Computed values

* Ca1 Ge1 Mg3 N4 (I41/a, no. 88): r2SCAN main component Vzz of the EFG tensor at Ca 2.44 ×10²¹ V/m², EFG asymmetry parameter η at the Ca site 0.51, Ca quadrupolar coupling constant CQ (absolute value) 2.40 MHz, position of the highest-frequency peak in the calcium NQR spectrum 0.502 MHz, main component Vzz of the EFG tensor at Ge 3.68 ×10²¹ V/m², EFG asymmetry parameter η at the Ge site 0.71
* Co3 Mn1 Pt12 (P4/mmm, no. 123): r2SCAN net magnetization 0.9 μB/atom
* Mg1 O1 Sc3 (Cmcm, no. 63): r2SCAN ⟨V_Bader⟩(Sc) 18.7 Å3, ⟨V_Bader⟩(Mg) 23.3 Å3, ⟨V_Bader⟩(O) 12.8 Å3
* Ag1 Al1 Ti2 (P4/mmm, no. 123): r2SCAN average interband contribution to Im(ε) in the 800–2500 nm range 28
* CuMnFeTe3 (P21/m): r2SCAN+rVV10 N(EF) including spin-orbit coupling 0.35 per eV per atom
* C10H2Cl4F3NO2 (P-1, no. 2): r2SCAN+rVV10 NN C–H separation 1.09 Å, NN C–O separation 1.21 Å, NN C–F separation 1.34 Å, NN C–C separation 1.38 Å, NN C–N separation 1.40 Å, NN C–Cl separation 1.70 Å
* Ag1 Fr1 Mg1 S2 (Cmme, no. 67): r2SCAN + spin-orbit coupling r2SCAN+SOC band gap 2.75 eV
* Ge3 Ir4 Sc1 Sr2 (P-4m2, no. 115): r2SCAN free-carrier plasma energy without interband screening 3.28 eV, lowest of the three principal unscreened plasma energies 2.88 eV, lowest volume plasmon energy Ep 14.79 eV, solar-weighted absorptance of an optically thick sample 51 %, luminous transmittance T_lum for a 10 nm thin film 32 %, hyperbolic window width 0.00 eV
* lanthanum cobaltate (C2/c, no. 15): r2SCAN+U me* 1.30 m_0
* YPd3 (I4/mmm): r2SCAN enthalpy of formation -0.8 eV/atom; vs expt.: YPd3 (Pm-3m): formation enthalpy -316 kJ/mol (direct synthesis calorimetry)
* Ga2 Mn1 Ti1 (P4/mmm, no. 123): r2SCAN bulk elastic modulus 105 GPa
* C15H10Br4N2 (P-1, no. 2): r2SCAN+rVV10 energy separation between the two highest valence bands 0.04 eV
* Ag1 As1 Ba1 (P-6m2, no. 187): HSE06 theoretical band gap 0.5 eV
* Ca1 Ge1 Ni1 Si2 (I4mm, no. 107): r2SCAN n(Si 3p) per atom summed over filled states 2.9, centre of gravity of the occupied Si 3p states with respect to the Fermi energy -4.12 eV
* Nb2 Ni1 O10 Te2 (P-1, no. 2): r2SCAN+U shifted to the HSE06 gap direct absorption onset at α = 1 μm⁻¹ 4.40 eV, theoretical excess of the optical onset over the energy gap 0.35 eV, direct absorption onset at α = 10 μm⁻¹ 4.53 eV, 589 nm absorption coefficient due to k-conserving transitions 0.00 per μm, maximum theoretical PV efficiency for a 0.5-micrometer-thick absorber (direct absorption only) 0.0 %
* Ba1 Br9 Cs3 Pb2 (P-3m1, no. 164): r2SCAN+rVV10 energy separation between the two highest valence bands 0.96 eV